Simulation summary

Within r2SCAN+rVV10, CsRbTe (F-43m, no. 216) is found to have a volume of 54.6 Å3/atom. Within DFT-r2SCAN, Li2Ti3Ag5 (P4/nmm, no. 129) is found to have a volume of 17.2 Å3/atom. Cs2BaP2O7 (R-3m, no. 166) was studied in DFT-HSE06, where its volume equals 19.9 Å3/atom. In the lab, Cs2BaP2O7 (P21/c) shows a volume of 18.54 Å³/atom (296 K, diffraction). Within r2SCAN+U, LiZnGaF6 (P-31c, no. 163) is found to have a volume of 10.3 Å3/atom. BaAl2Si2 (I4/mmm, no. 139) was studied in DFT-r2SCAN, where its volume equals 23.0 Å3/atom. In the lab, BaAl2Si2 (Pnma) shows a volume of 23.17 Å³/atom (90 K, diffraction). Within r2SCAN+rVV10, thallium monosulfide (C2, no. 5) is found to have a volume of 28.2 Å3/atom. In experiments on TlS (I4/mcm), the volume is 25.76 Å³/atom (diffraction). Within DFT-r2SCAN, NaCo2S2 (P-3m1, no. 164) is found to have a volume of 16.9 Å3/atom. Within r2SCAN+U, Co3(P2O7)2 (P21/c) is found to have a volume of 11.5 Å3/atom. Within DFT-r2SCAN, CaRh5Ge3 (Cmcm, no. 63) is found to have a volume of 17.0 Å3/atom. Ti2CuSb3 (P-4m2) was studied in DFT-r2SCAN, where its volume equals 19.8 Å3/atom. When Ti2CuSb3 (P-4m2) is measured, the volume is 22.18 Å³/atom (diffraction). Tl2PtCl4 (P4/mmm) was studied in r2SCAN+rVV10, where its volume equals 29.5 Å3/atom. TbPd5In4 (R-3m) was studied in DFT-PBE, where its volume equals 18.7 Å3/atom. Na3O(N3) (R-3m, no. 166) was studied in r2SCANh, where its volume equals 14.0 Å3/atom. Within HSE06+D3, CdAsO2Cl (P1, no. 1) is found to have a volume of 17.7 Å3/atom. Within rev-vdW-DF2, CsCl-type CsBr (Pm-3m) is found to have a volume of 39.0 Å3/atom. Within DFT-PBE, Li6MgSi2 (P3m1, no. 156) is found to have a volume of 15.4 Å3/atom.